Computed values

formula; symmetry; case; expt.; functional; remark; result
ordered GaSe0.75S0.25; C2/m; nanosheet, 3-layer stack; -; DFT-LDA; -; electron effective mass m* 0.15 mₑ
In2TeSe; P-6m2; As substituting for Te, 25% As; -; HSE06+D3(BJ); doubtful; "total magnetization of the cell 0.125 μB; maximum local spin moment 0.030 μB"
CuMoZr2; -; (110) slab, approx. thickness 7 Å, Ni instead of the outermost Cu; -; r²SCAN; -; E_vac − E_F 4.16 eV
Rh14FeCr; P4/mmm; neutral Rh monovacancy (site 2 of 5), 32-atom host supercell; -; GGA-PBEsol; doubtful; total magnetization of the cell 6.469 μB
Zn3CoTe4O12; P-1; -; -; r²SCAN; -; "isotropic shear modulus μ (Hill approximation) 47.99 GPa; isotropic Young's modulus in the Voigt–Reuss–Hill (VRH) scheme 121.8 GPa; maximum local spin moment 2.622 μB; mixing energy relative to CoTeO3 and ZnTeO3 in the Pnma structure 0.105 meV per atom; Hill-averaged Poisson ratio 0.269; longitudinal sound velocity v_l (polycrystalline) 4.824 km s⁻¹"
Pb4CdTeSSe3; Pm; -; -; M06; -; calculated energy gap 1.39 eV
Ni2La3N3P2; I4/mmm; neutral N self-interstitial, 50-atom host supercell; -; r²SCAN; -; average DOS within approximately ±0.4 eV of the Fermi level 0.297 states/eV per atom
AgSe2TaO7; Cmcm; -; a = 10.792 Å (single crystal, 295 K, single-crystal X-ray diffraction, on the paper's own axes); HSE06+D3; -; "unit cell dimension a 10.83 Å; b lattice parameter 7.974 Å; c-axis length 7.277 Å; mass density 5.908 g cm⁻³; average nearest-neighbour interatomic distance 1.807 Å; average nearest-neighbor distance around Se (CN = 3) 1.709 Å"